DFT results

At the SevenNet-0+D3(BJ) (machine-learned potential) level, LiLuO2 in No. 141 shows a mean atomic volume of 11 A^3/atom.

At the PBE+D3(BJ) level, BaSrO20 in No. 89 (-1% uniaxial strain parallel to [110]) shows a mean atomic volume of 14 A^3/atom.

According to SevenNet-l3i5 (machine-learned potential), Cr2AlB2 MAB phase has a mean atomic volume of 10 A^3/atom.

According to SevenNet-l3i5 (machine-learned potential), MnPtNi2 in No. 47 (remark: not the ground state) has a mean atomic volume of 13 A^3/atom.

At the SevenNet-l3i5 (machine-learned potential) level, Ti3NbC4 in No. 215 (-1% uniaxial strain parallel to [110]) shows a mean atomic volume of 13 A^3/atom.

At the GFN1-xTB (tight binding) level, TaW3S8 in No. 8 (under biaxial strain of -2% in the (100) plane) shows a mean atomic volume of 16 A^3/atom.

According to DFT-PBEsol, SnC in R3m has a mean atomic volume of 16 A^3/atom.

According to DFT (LDA), InAl3O6 in No. 148 has a mean atomic volume of 10 A^3/atom.

At the PET-MAD-S 1.6 (machine-learned potential) level, α-elemental tin shows a mean atomic volume of 36 A^3/atom. Measurements on Sn (Fd-3m) find a volume of 34.19 Å³/atom (diffraction).

According to DFT-PBEsol, ReMoO6 in P4212 has a mean atomic volume of 13 A^3/atom.

At the DFT-PBEsol level, Fe2PtPd in Cmmm (at 8 GPa) shows a mean atomic volume of 13 A^3/atom.

According to DFT-PBEsol, Ag3Cd in P63/mmc (-1% uniaxial strain along [11-20]) has a mean atomic volume of 17 A^3/atom.